compound & symmetry & case & functional & remark & result & lab value \\
\hline
cubic barium zirconate & - & - & r2SCAN & - & Hill-averaged shear modulus G$_{H}$ 101.0 GPa; E$_{Hill}$ 251.2 GPa; elastic constant C$_{11}$ 321.4 GPa; elastic constant C$_{12}$ 84.88 GPa; elastic constant C$_{44}$ 90.81 GPa & shear modulus 103 GPa, Young's modulus 243 GPa \\
Zr2NbMo3 & R-3m & - & HSE06 & - & elastic constant C$_{33}$ 288.9 GPa; elastic constant C$_{44}$ 57.76 GPa; Poisson's ratio (Voigt–Reuss–Hill average) 0.346; aggregate compressional wave velocity V$_{P}$ 5.768 km/s; polycrystalline transverse sound velocity 2.802 km/s; Debye temperature from elastic constants 354.5 K & - \\
Ni$_{2}$PtMn & P4/mmm & - & LDA & - & orbital contribution to the magnetic moment of the most magnetic element 0.108 Bohr magnetons; Poisson's ratio (Voigt–Reuss–Hill average) 0.300; aggregate compressional wave velocity V$_{P}$ 5.485 km/s; polycrystalline transverse sound velocity 2.931 km/s; Debye temperature from elastic constants 429.7 K & - \\
TiMn2Fe5 & I4/mmm & at 5 GPa & PBEsol & doubtful & cell parameter a 3.448 angstrom; cell length c 14.35 angstrom; mass density 8.508 g/cm^3; mean distance to the closest neighbouring atom 2.388 angstrom; minimum first-shell coordination distance d$_{min}$ of Ti 2.438 angstrom; d$_{max}$ from Ti to its first coordination shell 2.576 angstrom & - \\
GaBN2 & P-4m2 & - & PET-MAD-S 1.6+D3(BJ) (machine-learned potential) & - & elastic constant C$_{44}$ 204.5 GPa; Poisson's ratio (Voigt–Reuss–Hill average) 0.234; empirical Vickers hardness estimate 27.07 GPa; aggregate compressional wave velocity V$_{P}$ 9.752 km/s; polycrystalline transverse sound velocity 5.744 km/s; Debye temperature from elastic constants 936.2 K & - \\
Fe4CoGa5 & P4/mmm & - & PBEsol & - & volume per atom 12 Å^3/atom & - \\
Au8Zn2Ga & C2/m & - & HISS & - & volume per atom 17 Å^3/atom & - \\
ZnHgMg$_{2}$S$_{4}$ & Cm & (010) in-plane biaxial strain of -1.5% & DD-RSH-CAM & - & theoretical minimum vertical band gap 3.072 eV; median of the optical transition energies 8.041 eV & - \\
VSc$_{2}$AsO$_{8}$ & I$\bar{4}$ & +1% [001] uniaxial strain & PBEsol & - & volume per atom 10 Å^3/atom & - \\
Ni$_{5}$Fe & C2/m & - & MACE-MPA-0 (machine-learned potential) & - & lowest ω$_{opt}$(Γ) (< 0 if imaginary) 130.1 cm⁻¹ & - \\
NiCo$_{6}$Ti$_{5}$ & Immm & under an applied pressure of 3 GPa & EAM (force field) & doubtful: it relaxed to a cell whose proportions differ from the given one's by over 8% & volume per atom 13 Å^3/atom & - \\
Al$_{2}$CuAsSe$_{2}$ & I$\bar{4}$m2 & using the CuAl$_{2}$PSe$_{2}$ cell parameters & HSE06 & - & theoretical minimum vertical band gap 1.956 eV & - \\
Ba2In7Sn & P-4m2 & at 0.5 GPa & r2SCAN & - & relative volume variation -1.204 % & - \\
GeSbSe & C2/m & - & PET-MAD-S 1.6+D3(BJ) (machine-learned potential) & - & formation energy -0.1 eV/atom & - \\
C$_{14}$H$_{14}$N$_{4}$O$_{4}$ & P$\bar{1}$ & (100) in-plane biaxial strain of +4.5% & rVV10 & - & volume per atom 10 Å^3/atom & unstrained C14H14N4O4 (P-1): volume 9.93 Å³/atom (298 K, diffraction) \\
tin & R$\bar{3}$m & - & PET-OMAD-S (machine-learned potential) & - & volume per atom 26 Å^3/atom & Sn (I41/amd): volume 27.06 Å³/atom (298 K, diffraction) \\